Simulation summary

## SnGeSi₆ (space group #25), strained +1.5% in shear between [010] and [001]
PBE0 results
calculated bandgap energy: 1.4 eV

## Cu₃Ni₃Sn₂ (space group #69)
HSE06 hybrid DFT results
calculated bandgap energy: 0.0 eV

## cobalt(III) bromide (CoBr₃) (space group #12), at the lattice parameters of IrBr₃
r2SCAN meta-GGA results
calculated bandgap energy: 1.3 eV

## YIn2AlN4 (space group Cmmm)
DFT (PBEsol) results
calculated bandgap energy: 0.5 eV

## Co₇Al (space group #225), uniaxially strained by +0.75% along [001]
PBEsol+SOC results
calculated bandgap energy: 0.0 eV

## CsClF₆ (space group #166), uniaxially strained by +1% along [112̄0]
HISS results
calculated bandgap energy: 5.2 eV

## B1 zinc oxide, uniaxially strained by -0.5% along [001]
r²SCAN50 results
calculated bandgap energy: 6.6 eV
expt.: unstrained ZnO (wurtzite, P63mc): band gap 3.2 eV

## HfTiSe₂Te₂ (space group #6), (100) in-plane biaxial strain of +1.5%
r²SCAN+D3(BJ) results
calculated bandgap energy: 0.0 eV

## CsH₂I (space group #59), (001) in-plane biaxial strain of +0.8%
HISS results
calculated bandgap energy: 5.8 eV

## WNbC2 (space group R3m)
DFT (PBEsol) results
calculated bandgap energy: 0.0 eV

## HfNbP (space group P-62m)
HSE12 results
calculated bandgap energy: 0.0 eV

## MgAg₂SiS₄ (space group #111)
HSE06 hybrid DFT results
calculated bandgap energy: 2.4 eV

## tetragonal SRO (space group #140), uniaxially strained by +2% along [001]
HSE06 hybrid DFT results
calculated bandgap energy: 0.0 eV
expt.: unstrained SrRuO3 (phase not stated): band gap 0 eV (metallic, no gap)

## SnGe3 (space group Cmcm)
revTPSS results
calculated bandgap energy: 0.0 eV

## InGaY₂N₄ (space group #160), uniaxially strained by +3.6% along [112̄0]
DFT (PBEsol) results
calculated bandgap energy: 0.7 eV

## Ti₆WO₁₂ (space group #148)
r2SCAN meta-GGA results
calculated bandgap energy: 0.0 eV

## bismuth oxysulfide (Bi₂O₂S) (space group #164), (0001) in-plane biaxial strain of +2%
DD-r²SCANH results
calculated bandgap energy: 2.3 eV

## NaLiBF₅ (space group #15)
HSE06 hybrid DFT results
calculated bandgap energy: 9.5 eV

## AuH₄WNS₄ (space group #82), at the lattice parameters of AgH₄WNS₄
SCAN+rVV10 results
calculated bandgap energy: 1.5 eV

## TaSe2 (space group R-3m)
HISS results
calculated bandgap energy: 0.0 eV
expt.: TaSe2 (P63/mmc): band gap 0 eV (a metal, no gap)

## Hf₂SnS₃Se₃ (space group #156), +3% biaxial (0001) strain at constant perpendicular cell length
rVV10 results
calculated bandgap energy: 0.4 eV

## In2GaAl2N5 (space group I-4m2)
GW (G0W0 from HSE06) results
calculated bandgap energy: 2.4 eV

## HgWO4 (space group C2/c)
HSE06 hybrid DFT results
calculated bandgap energy: 3.5 eV

## ScCoIr₂B₂ (space group #66)
r²SCAN+SOC results
calculated bandgap energy: 0.0 eV

## CdSiN₂ (space group #122), external pressure of 20 GPa
r²SCAN+D3(BJ)-ATM results
calculated bandgap energy: 2.7 eV

## ScIn₃GaN₅ (space group #160), (0001) in-plane biaxial strain of -2.25%
r2SCAN meta-GGA results
calculated bandgap energy: 0.8 eV

## AgHg₂AlS₄ (space group #121)
HSE06 hybrid DFT results
calculated bandgap energy: 1.6 eV

## NaAlSe2S (space group Cm)
WC results
remark: doubtful: the gap is so narrow that the bands may be crossed or inverted
calculated bandgap energy: 0.1 eV

## CsRbAg2Se2 (space group P4mm), on the lattice of CsRbNa2Se2
HSE06 hybrid DFT results
calculated bandgap energy: 1.5 eV

## ReIr₅ (space group #65), +3% biaxial (001) strain at constant perpendicular cell length
HSEsol results
calculated bandgap energy: 0.0 eV

## K₄ZnSb₂ (space group #166), (101̄0) in-plane biaxial strain of -2%
HSE06 hybrid DFT results
calculated bandgap energy: 1.5 eV

## RbLaO₂ (space group #160), at the lattice parameters of CsLaO₂
DSH results
calculated bandgap energy: 5.8 eV